First-principles data

We ran PBEsol on a neutral Ga vacancy (site 4 of 6) in Ga3P2As [Cm] (36-atom cell) (remark: doubtful) and found that its total spin magnetic moment of the cell is 0.497 μB and its largest local magnetic moment (spin contribution) is 0.054 μB. When the (100) surface of ThPd<sub>2</sub>Si<sub>2</sub> [I4/mmm, #139] (film 6.3 angstroms in thickness) is calculated with r2SCAN, the γ<sub>surf</sub> is 1.8 J/m^2. When Cd4Zn4Se3Te5 [Pm] is calculated with r2SCAN, the a is 7.589 Å, the unit-cell edge length b is 4.357 Å, the c-axis lattice parameter is 14.42 Å, the density ρ is 5.607 g/cm^3, the mean nearest-neighbor separation is 2.591 Å and the lattice angle β of the conventional cell is 99.75 °. When a neutral S interstitial in PbSnS2 [R-3m] (28-atom cell, from the pure elements) is calculated with PBE, the defect formation energy is 1.4 eV. We ran HSE06@PBE on the (110) surface of Ca3BN3 [P4/mmm] (12.6 Å film) and found that its IP is 3.5 eV. We ran PBEsol on a neutral Se antisite on the S site (Se<sub>S</sub>) (site 3 of 3) in a sheet of W<sub>2</sub>S<sub>3</sub>Se (36-site supercell) and found that its calculated largest spacing between adjacent energy levels near the Fermi level is 1.829 eV and its calculated energy gap between occupied and unoccupied states is 1.829 eV. We ran TPSS on N substituting for C (site 1 of 2) in HfC [P63mc] (25% N) and found that its calculated energy gap between occupied and unoccupied states is 0.000 eV. When K<sub>5</sub>Ca<sub>2</sub>P<sub>3</sub> [I4/mmm, #139] is calculated with r2SCAN, the Hill-averaged shear modulus G<sub>H</sub> is 16.13 GPa, the VRH-averaged elastic modulus E is 39.81 GPa, the second-order elastic constant C<sub>11</sub> is 49.86 GPa, the second-order elastic constant C<sub>12</sub> is 15.73 GPa, the second-order elastic constant C<sub>13</sub> is 12.77 GPa and the second-order elastic constant C<sub>33</sub> is 43.20 GPa. When SnMgSe<sub>2</sub> [R-3m, #166] is calculated with PBE, the volume per atom is 25 A^3/atom. We ran SevenNet-l3i5 (machine-learned potential) on Sn<sub>4</sub>GeC<sub>3</sub> [P-43m, #215] and found that its Hill-averaged shear modulus G<sub>H</sub> is 36.94 GPa, its VRH-averaged elastic modulus E is 98.48 GPa, its frequency of the highest optical mode at Γ in the computed cell is 514.2 cm⁻¹ and its formation energy referenced to the F-43m phases of SnGe and SnC is 149.7 meV/atom. When Sn5Si4C3 [Cm] is calculated with MACE-MPA-0 (machine-learned potential), the volume per atom is 20 A^3/atom. When neutral interstitial C (C<sub>i</sub>) in fcc hafnium metal (27-site supercell) is calculated with PBE, the largest displacement of a host atom is 0.050 Å. When the (11-20) surface of sodium bismuth disulfide [R-3m, #166] (film 12.0 angstroms in thickness) is calculated with PBE+D3(BJ), the IP is 4.8 eV. When Sb<sub>3</sub>As<sub>4</sub>P [R3m, #160] is calculated with MACE-MPA-0 (machine-learned potential) (remark: doubtful: it relaxed to a cell whose proportions differ from the given one's by over 8%), the heat of formation is 0.0 eV atom⁻¹. We ran r2SCAN+rVV10 on a neutral Si vacancy (next to 5 Pd and 4 Pt) in PtPdSi [Amm2] (36-atom cell) and found that its electronic DOS in a window of about ±0.4 eV centered on the Fermi energy is 0.295 states/eV per atom. When MgO (Fm-3m) is measured, the electron affinity is 1 eV. When the (001) surface of magnesium monoxide [Fm-3m, #225] (film 17.0 angstroms in thickness) is calculated with HSE06, the EA is 1.4 eV. We ran PET-MAD-S 1.6 (machine-learned potential) on the (010) surface of WP2 [Cmc21] (5.6 Å film) and found that its γ<sub>surf</sub> is 1.2 J/m^2. We ran PBE on Tl2ZnI3Cl [P21] and found that its heat of formation is -0.9 eV atom⁻¹. As measured, Al0.5In0.5P (alloy, F-43m) has a smallest direct gap of 2.69 eV (film, 5 K). When InAlP<sub>2</sub> [R3m, #160] is calculated with LDA, the calculated smallest direct gap is 1.431 eV. We ran AM05 on an atomically thin sheet of HfSn<sub>2</sub>S<sub>6</sub> and found that its IP is 6.6 eV. We ran PBE on the (010) surface of MnP-type PtGe [Pnma] (7.5 Å film) and found that its electronic DOS in a window of about ±0.4 eV centered on the Fermi energy is 0.491 states/eV per atom. We ran PBEsol on the (11-20) surface of CdZnSe<sub>2</sub> [P3m1, #156] (film 10.3 angstroms in thickness) and found that its EA is 4.2 eV. As measured, SiO2 (P42/mnm) has an optical gap of 8.75 eV (single crystal, 290 K, optical absorption threshold). When stishovite (silicon(IV) oxide) [P4<sub>2</sub>/mnm, #136] is calculated with LDA, the calculated smallest direct gap is 5.681 eV. When a neutral missing S atom (v<sub>S</sub>) (site 1 of 3) in Ga<sub>4</sub>SeS<sub>3</sub> [P3m1, #156] (biaxially strained by -0.8% in the (0001) plane, supercell of 32 atoms, pure-element chemical potentials) is calculated with MACE-MPA-0 (machine-learned potential) (remark: doubtful: it includes the strain energy of another functional's geometry), the defect formation energy is 2.6 eV. We ran PET-OMAD-S (machine-learned potential) on Lu<sub>4</sub>SeS<sub>3</sub> [Pm-3m, #221] and found that its heat of formation is -1.7 eV atom⁻¹. We ran PBEsol on the (010) surface of GdYGe<sub>2</sub> [Amm2, #38] (film 4.3 angstroms in thickness) and found that its γ<sub>surf</sub> is 1.8 J/m^2. When the (100) surface of GeSiO4 [Cmmm] (12.3 Å film) is calculated with PBE+D3, the EA is 5.7 eV. We ran PBE on the (11-20) surface of InAlNSb [P3m1, #156] (film 5.8 angstroms in thickness) (remark: doubtful) and found that its electronic DOS in a window of about ±0.2 eV centered on the Fermi energy is 0.094 states/eV per atom. We ran PBE+D3(BJ) on a neutral missing Sn atom (v<sub>Sn</sub>) in HfSnPtSe<sub>6</sub> [P3m1, #156] (36-site supercell) (remark: doubtful: the moment doesn't fit the electron count, so bands are partly filled on this k-mesh) and found that its total spin magnetic moment of the cell is 0.665 μB and its largest local magnetic moment (spin contribution) is 0.143 μB. When neutral interstitial Li (Li<sub>i</sub>) in ScBi<sub>2</sub>AlO<sub>6</sub> [R3, #146] (40-site supercell) is calculated with r2SCAN, the calculated largest spacing between adjacent energy levels near the Fermi level is 3.140 eV and the calculated energy gap between occupied and unoccupied states is 0.000 eV. We ran PBEsol on Fe substituting for Ru in LaRuSi [P4/nmm] (1 in 8) and found that its substitution energy E<sub>sub</sub> is 0.6 eV. When a substitutional Ti impurity at the Sb site (Ti<sub>Sb</sub>) (site 1 of 3) in a sheet of BiSb<sub>3</sub>Se<sub>6</sub> (1 of 6 replaced) is calculated with MACE-MPA-0 (machine-learned potential), the substitution energy E<sub>sub</sub> is -1.9 eV.